Crystal & Symmetry & Case & Functional & Remark & Result & experiment \\
\hline
hafnium vanadium sulfide HfVS$_{4}$ & - & sheet & DFT (LDA) & - & density of electronic states g(E) within roughly 0.2 eV on either side of the Fermi level 0.572 states/eV per atom; spin polarization P close to the Fermi level 48.90 %; largest atomic spin magnetic moment 0.691 μB & - \\
scandium lead bismuth oxide ScPb$_{2}$BiO$_{6}$ & Fm$\bar{3}$m, No. 225 & - & DFT (r2SCAN) & - & m$_{e}$* 0.43 mₑ & - \\
rutile TiO$_{2}$ & P4$_{2}$/mnm, No. 136 & ε$_{biax}$ = +1.5% in the (100) plane & DFT (PBEsol) & - & cell volume per atom 10.5 Å³ per atom & unstrained TiO2 (P42/mnm): volume 10.41 Å³/atom (diffraction) \\
In$_{3}$BP$_{2}$As$_{2}$ & R3m, No. 160 & - & PBE+D3 & doubtful: it includes the strain energy of another functional's geometry & formation energy per atom 0.01 eV per atom & - \\
Ta$_{8}$CN$_{7}$ & Pm, No. 6 & - & PET-MAD-S 1.6 (machine-learned potential) & without LO-TO splitting & top zone-centre optical mode 722 cm^-1 & - \\
cadmium mercury zinc telluride Cd$_{2}$HgZn$_{3}$Te$_{6}$ & P3m1, No. 156 & P3m1-ordered, unlike-pair fraction 10% & PBE+D3(BJ) & doubtful: it includes the strain energy of another functional's geometry & formation energy per atom -0.29 eV per atom & - \\
molybdenum palladium germanide MoPdGe & P4/nmm, No. 129 & - & PET-OMAD-S (machine-learned potential) & - & lowest zone-centre optic mode frequency (negative when imaginary) 73.92 cm^-1 & - \\
InGa2AlO6 & Cm & - & DFT (PBE) & - & m$_{e}$* 0.25 mₑ & - \\
delta-MgB$_{2}$H$_{8}$ & - & - & DFT (r2SCAN) & - & theoretical minimum direct energy gap 5.824 eV & - \\
lutetium aluminum oxide LuAl$_{3}$O$_{6}$ & R3, No. 146 & - & DFT (PBEsol) & - & cell volume per atom 9.5 Å³ per atom & - \\
wurtzite SnC & P63mc & - & DFT (LDA) & - & formation energy per atom 0.84 eV per atom & - \\
nickel cobalt silicide NiCo$_{2}$Si$_{2}$ & P3m1, No. 156 & - & DFT (LDA) & - & theoretical band gap 0.00 eV & - \\
Ta3Si & P42/n & +0.8% uniaxial strain along [001] & DFT (PBEsol) & - & density of electronic states g(E) within roughly 0.4 eV on either side of the Fermi level 0.584 states/eV per atom; strain energy E$_{s}$ 0.740 meV/atom; uniaxial stress (tension positive) 1.881 GPa & - \\
trigonal Te & P3121 & - & optB88-vdW & - & cell volume per atom 34.7 Å³ per atom & volume 33.99 Å³/atom (diffraction) \\
HfZr3O8 & C2/m & - & DFT (PBEsol) & - & mean distance d$_{avg}$ of the 6 nearest atoms from the Zr site 2.093 Å & - \\
Cd3Se2Te & P3m1 & P3m1 order with 17% unlike pairs & WC & doubtful: it includes the strain energy of another functional's geometry & energy per atom referenced to the P3m1-ordered phase with 33% unlike pairs -1.106 meV/atom & - \\
Cu3Au-type Zn$_{3}$Ti & - & - & rev-vdW-DF2 & - & density of electronic states g(E) within roughly 0.2 eV on either side of the Fermi level 0.809 states/eV per atom; average band velocity magnitude at E$_{F}$ 3.470 10⁵ m/s; Voigt–Reuss–Hill shear modulus 44.81 GPa; E$_{VRH}$ 117.5 GPa; c$_{11}$ 130.5 GPa; c$_{12}$ 90.87 GPa & - \\
indium gallium aluminum nitride InGa$_{3}$Al$_{2}$N$_{6}$ & Cm, No. 8 & - & DFT (LDA) & - & theoretical minimum direct energy gap 1.727 eV & - \\
Ge$_{5}$SiN$_{8}$ & F$\bar{4}$3m, No. 216 & [111] axis strained uniaxially by +1.5% & PET-OMat-S (machine-learned potential) & - & strain energy E$_{s}$ 3.438 meV/atom; uniaxial stress (tension positive) 7.378 GPa & - \\
In$_{3}$PSb$_{2}$ & Cmcm, No. 63 & - & DFT (PBE) & doubtful: the cells may differ in a second way, such as a distortion that only some of them made, so their differences needn't come from the stated change & mass per unit volume 6.508 g cm⁻³; mean nearest-neighbour distance 2.823 Å; unit cell dimension a 5.841 Å; b-axis lattice constant 19.21 Å; c lattice constant 5.629 Å & - \\
thallium copper aluminum oxide TlCuAl$_{2}$O$_{4}$ & P$\bar{6}$m2, No. 187 & - & DFT (PBE) & - & cell volume per atom 11.8 Å³ per atom & - \\
rubidium potassium lead chloride RbKPb$_{2}$Cl$_{6}$ & P4/mmm, No. 123 & - & DFT (LDA) & - & cell volume per atom 33.2 Å³ per atom & - \\
scandium indium nitride Sc$_{3}$InN$_{4}$ & C2/m, No. 12 & [001] axis strained uniaxially by +1.5% & PBE0 & - & theoretical minimum direct energy gap 2.693 eV & - \\
Sr2HfNbO6 & P4/mmm & - & rSCAN & - & theoretical band gap 0.00 eV & - \\